anti-Ruddlesden-Popper Ca$_4$Sb$_2$O
functional: r2SCAN+rVV10
volume: 25.2 A^3/atom
measured: volume 25.53 Å³/atom (diffraction)

rock-salt InAs (Fm-3m)
functional: r2SCAN+rVV10
volume: 22.6 A^3/atom
measured: InAs (F-43m): volume 27.79 Å³/atom (diffraction)

α-Pt$_2$Si
functional: PBEsol
volume: 15.3 A^3/atom
measured: volume 15.49 Å³/atom (diffraction)

monoclinic Fe1 Lu1 O4 Zn1 (P2/m)
functional: HSE06
volume: 12.2 A^3/atom

tetragonal Hg1 Mg1 S2 (P$\bar{4}$m2)
functional: r2SCAN+rVV10
volume: 23.9 A^3/atom

NiSc8Al7F48 (R-3)
functional: r2SCAN
volume: 13.0 A^3/atom

cubic F48 S7 W1 (Im$\bar{3}$m)
functional: rev-vdW-DF2
volume: 15.2 A^3/atom

monoclinic Dy1 O4 W1 (P2/c)
functional: HSE06+D3
volume: 11.8 A^3/atom

VFe3Si2 (C2/m)
functional: r2SCAN
volume: 10.8 A^3/atom

monoclinic N6 Sc5 Y1 (C2/m)
functional: r2SCAN
volume: 11.9 A^3/atom

SrAg9Ga2 (I41/amd)
functional: r2SCAN
volume: 19.2 A^3/atom

monoclinic O7 V3 (C2/c)
functional: r2SCAN+U
volume: 12.2 A^3/atom

CaGa2S4 (Imma)
functional: r2SCAN
volume: 21.0 A^3/atom
measured: CaGa2S4 (P21/c): volume 22.55 Å³/atom (270 K, diffraction)

tetragonal Mn4 Nd1 Si2 (P4$_2$/mnm)
functional: r2SCAN
volume: 16.8 A^3/atom

monoclinic Nb1 Ni1 O4 (C2/m)
functional: r2SCAN
volume: 12.0 A^3/atom

Mg3Ag4In (R-3m)
functional: r2SCAN+rVV10
volume: 18.1 A^3/atom

orthorhombic Ga9 Lu3 Os2 (Immm)
functional: r2SCAN
volume: 17.1 A^3/atom

triclinic Cu1 In3 Se5 (P1)
functional: HSE06
volume: 27.7 A^3/atom

orthorhombic Bi1 Cs1 Nb2 O7 (Pmc2$_1$)
functional: r2SCAN
volume: 15.6 A^3/atom

tetragonal Al8 Cu7 Na1 S32 Zn16 (I$\bar{4}$2m)
functional: B3LYP
volume: 20.3 A^3/atom

MgAl2O4 (P21/c)
functional: r2SCAN
volume: 11.7 A^3/atom
measured: MgAl2O4 (Fd-3m): volume 9.87 Å³/atom (diffraction)

tetragonal Ac2 In1 Te1 (P4/mmm)
functional: r2SCAN
volume: 39.1 A^3/atom

tetragonal Nb5 O9 Sr2 (P4/mmm)
functional: r2SCAN
volume: 13.0 A^3/atom
measured: volume 12.90 Å³/atom (293 K, diffraction)

tetragonal Ga1 Ge1 O6 Sb1 (P4$_2$nm)
functional: HSE06
volume: 10.2 A^3/atom